Simulation summary

Compound; Space group; System; expt.; Functional; Remark; Result
AlC₂MgV₄; P6̄m2, hexagonal; -; -; r²SCAN+D3(BJ); -; calculated band gap 0.0 eV
Al₃As₃InSb; Pm, monoclinic; Zn incorporated on the Al sublattice (ZnAl) (next to 4 As), 1 out of 12; -; DFT-r2SCAN; -; substitution energy 1.0 eV
(100) Al₂O₆SrTi surface; C2/c, monoclinic; 7.8 Å thick film; -; TM; -; ionization energy 6.9 eV
CrNiP; P-62m; -; -; DFT-r2SCAN; -; "density of states within about 0.4 eV of the Fermi level 0.429 states/eV per atom; spin polarisation near the Fermi level 31.46 %; largest spin moment on one atom 3.018 μB"
Ge₈SSe₆Te; P1, triclinic; P incorporated on the Se sublattice (PSe) (site 3 of 6), 1 out of 12; -; DFT-PBEsol; -; "lattice constant a 3.886 Å; lattice constant b 7.015 Å; lattice constant c 13.46 Å; mean distance from the doped site to its 6 nearest neighbours 2.635 Å; change in volume per atom -1.921 %"
Ge₃Rh₆SiSr; P6̄m2, hexagonal; neutral missing Rh atom (VRh) (5-fold site), supercell of 33 atoms; -; DFT-HSE06; -; density of states within about 0.4 eV of the Fermi level 0.275 states/eV per atom
CdMgSe₄Zn₂; Cm, monoclinic; -; -; DFT-PBEsol; -; lowest optical phonon at the zone centre (negative if imaginary) 42.25 cm⁻¹
Ni₂TaTe₂; Pnma, orthorhombic; ultrathin sheet, 1 layer thick; -; DFT (LDA); -; density of states within about 0.2 eV of the Fermi level 0.518 states/eV per atom
BiF₆Ni; R3̄, rhombohedral; Zn incorporated on the Ni sublattice (ZnNi), 1 out of 4; -; DFT-HSE06; doubtful: the cells may differ in a second way, such as a distortion that only some of them made, so their differences needn't come from the stated change; largest spin moment on one atom 0.920 μB
HfTe₅; Cm, monoclinic; ultrathin sheet, 1 layer thick; bulk HfTe5 (Cmcm): band gap 0.01 eV (single crystal, 15 K, ARPES); HSE06+D3; -; calculated smallest direct gap 1.081 eV
Co₂Cu₆NiPt₇; P1, triclinic; -; -; DFT-PBEsol; -; mean distance from Pt to its 12 nearest neighbours 2.689 Å
OPb₂Ti₅V; Cm, monoclinic; -; -; SCAN; doubtful: it includes the strain energy of another functional's geometry; energy of formation -0.8 eV/atom
(100) Nb₂Si₂Ta surface; P4/mbm, tetragonal; 6.7 Å thick film; -; PET-OMat-S (machine-learned potential); -; surface energy 2.5 J/m2
Se₂Zr; P6₃mc, hexagonal; ultrathin sheet, 3 layers thick; -; HSE06+D3; -; cleavage energy 0.2 J/m2
PdPtSi; Pm, monoclinic; Ga incorporated on the Pt sublattice (GaPt) (site 1 of 3), 1 out of 12; -; r²SCAN+SOC; -; density of states within about 0.4 eV of the Fermi level 0.169 states/eV per atom
Heusler AlHfNi₂; Fm3̄m, cubic; -; band gap 0 eV (Heusler, a metal, no gap); PBEsol+DMFT; -; calculated band gap 0.0 eV
CuSb₃Sn₂; Cc, monoclinic; Ga incorporated on the Sn sublattice (GaSn) (site 2 of 2), 1 out of 12; -; PET-MAD-S 1.6 (machine-learned potential); -; substitution energy -0.4 eV
Al₃OsU₂; P6₃/mmc, hexagonal; -; -; SevenNet-0 (machine-learned potential); -; energy of formation -0.3 eV/atom
(100) Ag₂GaInTe₄ surface; I4̄2m, tetragonal; 15.7 Å thick film; -; PET-OMat-S (machine-learned potential); -; surface energy 0.4 J/m2
GaS; R3̄m, rhombohedral; Fe incorporated on the Ga sublattice (FeGa), 1 out of 14; -; DFT-r2SCAN; -; "net spin moment of the cell 5 μB; largest spin moment on one atom 3.616 μB"
V5W4Ru; -; (101) film, about 9 Å thick ({510} on the underlying cubic axes), with Cr for the outermost V; -; DFT (LDA); -; "density of states within about 0.2 eV of the Fermi level 0.932 states/eV per atom; spin polarisation near the Fermi level 10.45 %; largest spin moment on one atom 2.961 μB"
TiW₃; Immm, orthorhombic; -; -; r²SCAN+SOC; -; volume 16 Å³/atom
InLa₂Pt₂; P4/mbm, tetragonal; -; -; DFT-HSE06; -; calculated band gap 0.0 eV
LiCa2TcH6; Fm-3m; Fe substituting for Tc, 1 in 4; -; AM05; -; "net spin moment of the cell 1.001 μB; largest spin moment on one atom 0.724 μB"
FePt₄; I4/m, tetragonal; -; -; DFT (LDA); -; calculated band gap 0.0 eV
A15 IrMo₃; -; Cu incorporated on the Ir sublattice (CuIr), 1 out of 8; -; PET-MAD-S 1.6 (machine-learned potential); -; substitution energy 1.3 eV
(010) CSi₆Sn₃ surface; Imm2, orthorhombic; 3.9 Å thick film; -; r²SCAN+D3(BJ); -; surface energy 1.0 J/m2
Co₂Ir; P6̄m2, hexagonal; -; -; DFT-HSE06; "not the ground state; doubtful: the run may have ended in a false, metastable or unconverged electronic or spin state"; "spin polarisation near the Fermi level -34.76 %; largest spin moment on one atom 2.251 μB"
(001) SrI2-type EuI₂ surface; -; 8.1 Å thick film; -; DFT-r2SCAN; -; surface energy 0.3 J/m2
Au₅Cu; P6̄2m, hexagonal; Li incorporated on the Au sublattice (LiAu) (next to 9 Au and 3 Cu), 1 out of 30; -; DFT-HSE06; -; substitution energy -1.1 eV
NbCo3; Pmmn; -; NbCo3 (C15, Fd-3m): saturation moment per atom 0.128 μB; DFT-r2SCAN; -; net moment 0.6 μB/atom
(112̄0) Ca₃N₂ surface; P3̄m1, trigonal; 7.7 Å thick film; -; r²SCAN+rVV10; -; ionization energy 2.9 eV